Calculated properties

r2SCAN predicts that hexagonal NiCaAs in P6̄m2 has a volume of 19.3 Å³ per atom.
r2SCAN+rVV10 predicts that C10H8N6 in P21 has a volume of 9.3 Å³ per atom. In experiments on C10H8N6 (P21), the volume is 9.85 Å³/atom (296 K, diffraction).
r2SCAN predicts that Ni3InN in Pm-3m has a volume of 11.3 Å³ per atom.
r2SCAN gives monoclinic Sn₃Ni₂Ca₂ in C2/m a volume of 21.5 Å³ per atom.
r2SCAN+U gives CrO(PO4) in Cc a volume of 13.3 Å³ per atom.
r2SCAN+rVV10 predicts that orthorhombic CdYbFrTe₃ in Cmcm has a volume of 37.4 Å³ per atom.
r2SCAN+rVV10 predicts that SnAs4Se7 in P-3m1 has a volume of 23.6 Å³ per atom.
r2SCAN predicts that cubic U₃SrTl₄O₁₂ in Im3̄m has a volume of 16.8 Å³ per atom.
r2SCAN gives Cd2OBrF in C2/m a volume of 18.4 Å³ per atom.
r2SCAN+rVV10 predicts that triclinic C₁₆H₈BrClF₃NO in P1̄ has a volume of 11.3 Å³ per atom.
r2SCAN gives HfIrPtZn in I-4m2 a volume of 15.7 Å³ per atom.
r2SCAN predicts that PbZn2(BO3)2 in Pccn has a volume of 13.4 Å³ per atom. In the lab, it shows a volume of 13.37 Å³/atom (290 K, diffraction).
r2SCAN+rVV10 predicts that monoclinic In₅CuTe₈ in C2 has a volume of 34.0 Å³ per atom.
r2SCAN gives Sr2RhIrO6 in C2/m a volume of 12.2 Å³ per atom.
r2SCAN+U predicts that hexagonal Ni₂SrBaO₆ in P6̄m2 has a volume of 12.6 Å³ per atom.
r2SCAN gives hexagonal Sc₅Sb in P6̄2m a volume of 23.3 Å³ per atom.
r2SCAN+U predicts that monoclinic NiAgF₆ in P2₁/c has a volume of 12.4 Å³ per atom.
r2SCAN+rVV10 gives tetragonal CuCe₂BaSe₅ in I4/mcm a volume of 25.1 Å³ per atom.
r2SCAN gives tetragonal Ga₂CoFe in P4/mmm a volume of 12.1 Å³ per atom.
r2SCAN+U predicts that trigonal FeBi₂O₆ in P321 has a volume of 12.9 Å³ per atom.
r2SCAN gives tetragonal Al₂AuRu in P4/mmm a volume of 14.4 Å³ per atom.
r2SCAN predicts that monoclinic SnCuTeO₆ in C2/c has a volume of 11.8 Å³ per atom.
r2SCAN+rVV10 predicts that monoclinic HfCr₂K₃Se₆ in C2/m has a volume of 24.5 Å³ per atom.
r2SCAN+U predicts that triclinic Ir₂CuBa₄O₉ in P1 has a volume of 15.3 Å³ per atom.
r2SCAN+rVV10 gives monoclinic HfI₄ in C2/c a volume of 40.3 Å³ per atom. Measurements on it find a volume of 40.23 Å³/atom (diffraction).
r2SCAN predicts that Sc2Rh3O8 in C2/m has a volume of 11.4 Å³ per atom.
r2SCAN gives DyPd2Si in Pnma a volume of 17.4 Å³ per atom.
r2SCAN+rVV10 predicts that monoclinic ULiRbTe₃ in P2₁/m has a volume of 35.9 Å³ per atom.
r2SCAN predicts that tetragonal Al₂Au₂PdNiTi₂ in P4̄m2 has a volume of 15.1 Å³ per atom.
r2SCAN predicts that tetragonal Fe₂La₃P₂N₃ in I4/mmm has a volume of 15.4 Å³ per atom.
r2SCAN+rVV10 gives rhombohedral Ba₁₀N₅IBr₄ in R3̄m a volume of 29.3 Å³ per atom.
r2SCAN gives tetragonal Sn₂AuPdBa in P4/nmm a volume of 25.5 Å³ per atom.